Within r2SCAN+rVV10, MgZrCl6 in P-31c is found to have a G-modulus of 10 GPa and an elastic modulus of 24 GPa.
Within DFT-r2SCAN, CsLaCo2Ni2As4 in P-4m2 is found to have a G-modulus of 36 GPa and an elastic modulus of 89 GPa.
Within DFT-r2SCAN, tetragonal Ga5CoCa in P4/mmm is found to have a G-modulus of 54 GPa and an elastic modulus of 132 GPa.
rhombohedral ScLiTe2 in R-3m was studied in r2SCAN+rVV10, where its G-modulus equals 26 GPa and its elastic modulus equals 63 GPa.
tetragonal CuPd3RhSc4Lu in P4/nmm was studied in DFT-r2SCAN, where its G-modulus equals 34 GPa and its elastic modulus equals 92 GPa.
Within DFT-r2SCAN, triclinic ordered In2Te0.5Se2.5 in P1 is found to have a G-modulus of 13 GPa and an elastic modulus of 32 GPa.
Within r2SCAN+U, Ag2Ni2Mo3O12 in P212121 is found to have a G-modulus of 31 GPa and an elastic modulus of 79 GPa.
triclinic Zn4CuBa4Cs2Ge4Si25 in P1 was studied in DFT-r2SCAN, where its G-modulus equals 52 GPa and its elastic modulus equals 126 GPa.
rhombohedral MoCa3O6 in R3 was studied in r2SCAN+U, where its G-modulus equals 55 GPa and its elastic modulus equals 143 GPa.
monoclinic BiKS2 in C2/c was studied in DFT-PBEsol, where its G-modulus equals 12 GPa and its elastic modulus equals 29 GPa.
Within r2SCAN+rVV10, SnGeAsTe in P4/mmm is found to have a G-modulus of 39 GPa and an elastic modulus of 97 GPa.
monoclinic Bi2Lu2Sr9Se9 in C2/m was studied in DFT-r2SCAN, where its G-modulus equals 31 GPa and its elastic modulus equals 76 GPa.
Within r2SCAN+rVV10, spinel ZnGa2O4 in Fd-3m is found to have a G-modulus of 87 GPa and an elastic modulus of 229 GPa. When it is measured, the Young's modulus is 227 GPa (polycrystal).
cubic InAuHf in F-43m was studied in DFT (LDA), where its G-modulus equals 60 GPa and its elastic modulus equals 158 GPa.
trigonal Nb2Ti2Mg5C3O6 in P-3m1 was studied in DFT-r2SCAN, where its G-modulus equals 146 GPa and its elastic modulus equals 353 GPa.
Within r2SCAN+U, monoclinic Ti5Cu2O11 in C2/m is found to have a G-modulus of 37 GPa and an elastic modulus of 102 GPa.
cubic GaCa8Ge3 in Pm-3m was studied in DFT-PBEsol, where its G-modulus equals 16 GPa and its elastic modulus equals 43 GPa.
Within DFT-r2SCAN, Zr3InC in Pm-3m is found to have a G-modulus of 81 GPa and an elastic modulus of 203 GPa.
VReFeSi in F-43m was studied in DFT-r2SCAN, where its G-modulus equals 137 GPa and its elastic modulus equals 354 GPa.
triclinic KNiH9C2O10 in P-1 was studied in r2SCAN+U, where its G-modulus equals 19 GPa and its elastic modulus equals 49 GPa.
orthorhombic Th2YGeSi4 in Amm2 was studied in DFT-r2SCAN, where its G-modulus equals 56 GPa and its elastic modulus equals 140 GPa.
Within DFT-r2SCAN, trigonal GaBeCuSrSe4 in P31 is found to have a G-modulus of 30 GPa and an elastic modulus of 77 GPa.
Within DFT-r2SCAN, triclinic Ag32SbO16N15S8 in P1 is found to have a G-modulus of 15 GPa and an elastic modulus of 41 GPa.
Within DFT-r2SCAN, tetragonal Be2Ni5Ta in P4/mmm is found to have a G-modulus of 94 GPa and an elastic modulus of 246 GPa.
trigonal PbCd3Hf4N2 in P-3m1 was studied in DFT (LDA), where its G-modulus equals 68 GPa and its elastic modulus equals 174 GPa.
L21 SnZrNi2 was studied in DFT-r2SCAN, where its G-modulus equals 54 GPa and its elastic modulus equals 146 GPa.
Within r2SCAN+rVV10, tetragonal InZn2SbN4 in I-4 is found to have a G-modulus of 65 GPa and an elastic modulus of 170 GPa.
Within DFT-r2SCAN, orthorhombic KH2PO4 in Fdd2 is found to have a G-modulus of 17 GPa and an elastic modulus of 42 GPa.
rhombohedral Al2Te2O9 in R-3c was studied in DFT-r2SCAN, where its G-modulus equals 157 GPa and its elastic modulus equals 379 GPa.
tetragonal SnScBiO6 in P42nm was studied in r2SCAN+rVV10, where its G-modulus equals 84 GPa and its elastic modulus equals 220 GPa.
Within DFT-r2SCAN, tetragonal ordered TlIn0.5Al0.5P2 in I-4 is found to have a G-modulus of 34 GPa and an elastic modulus of 88 GPa.
Within DFT-r2SCAN, AgNb2O6 in I222 is found to have a G-modulus of 73 GPa and an elastic modulus of 189 GPa.